DFT results

Task: estimate the DFT-PBEsol result for hexagonal-diamond germanium (+3.6% shear strain between [11-20] and [0001]) (remark: without LO-TO splitting).
Answer: ω_max(Γ) 288 1/cm
In the lab, unstrained Ge (4-layer polytype, P63/mmc) shows a highest zone-centre phonon of 299 cm⁻¹ (powder, Raman).

Task: estimate the PBE+D3(BJ) result for S3Sn2Te (P3m1) (+2.4% biaxial strain in the (0001) plane).
Answer: N(E) within ~0.4 eV of EF 0.244 states/eV per atom, ΔE vs. the undeformed cell 9.373 meV per atom and mean biaxial stress (tension positive) 2.562 GPa